Computed values

Formula; Space group; Method; Remark; Volume [Å³/atom]; observed
trigonal Mg4Pd2Ag3; P-3m1, trigonal; MACE-MPA-0 (machine-learned potential); -; 17.5; -
tetragonal ordered PbS0.5Se0.5; P4/nmm, tetragonal; DFT (r2SCAN); -; 28.1; -
monoclinic SrCa2Zn5Ga4; C2, monoclinic; DFT-PBEsol; -; 18.9; -
α-elemental tin; -; r2SCAN-L; -; 35.6; volume = 34.19 Å³/atom (diffraction)
trigonal TaWMo2C4; P3m1, trigonal; DFT-PBEsol; -; 10.5; -
ZrNbI6; C2/m; r2SCAN+D3(BJ); -; 36.4; -
tetragonal Zr4Ti7MnV4; I4mm, tetragonal; MACE-MPA-0 (machine-learned potential); -; 17.2; -
tetragonal AgTlI2; I4/mcm, tetragonal; MACE-MPA-0 (machine-learned potential); -; 36.1; volume = 33.30 Å³/atom (diffraction)
orthorhombic Fe5Co6Ge; Immm, orthorhombic; DFT (r2SCAN); -; 11.5; -
monoclinic KLi2LuSb2; C2/m, monoclinic; DFT-PBEsol; -; 26.0; -
orthorhombic LiMg2InSe4; Ama2, orthorhombic; DFT-PBEsol; -; 26.0; -
tetragonal Fe2Co5RuGa8; I4/mmm, tetragonal; DFT-PBEsol; -; 11.7; -
CsCdAs; P4/nmm; DFT (r2SCAN); -; 31.9; -
orthorhombic Mo2Co3RhCu2; C222, orthorhombic; DFT (r2SCAN); -; 12.2; -
WPt5Cu4; P4/mmm; DFT-PBEsol; -; 13.6; -
monoclinic Mn4OsSi; P2/m, monoclinic; DFT-PBEsol; doubtful: it relaxed to a cell whose proportions differ from the given one's by over 8%; 11.5; -
Pd3CuIn2; P4/mmm; r2SCAN+SOC; -; 16.0; -
tetragonal CsSrSb; P4/nmm, tetragonal; hybrid DFT (HSE06); -; 48.4; -
tetragonal ordered Cd0.5Zn0.5PbAs2; I-4, tetragonal; DFT-PBEsol; -; 27.9; -
rhombohedral ordered Ga0.8Al0.2As0.6Sb0.4; R3m, rhombohedral; PET-OMat-S (machine-learned potential); -; 26.3; -
BaCu4As2; R-3m; DFT (r2SCAN); -; 17.9; volume = 18.09 Å³/atom (diffraction)
tetragonal Nb8Sn; I4/mmm, tetragonal; PET-OMat-S (machine-learned potential); -; 18.7; -
Zr4Ag4Si5Ge3; I-42m; DFT (r2SCAN); -; 17.4; -
SnSi3O8; P3; rigid-ion Morse (force field); -; 18.5; -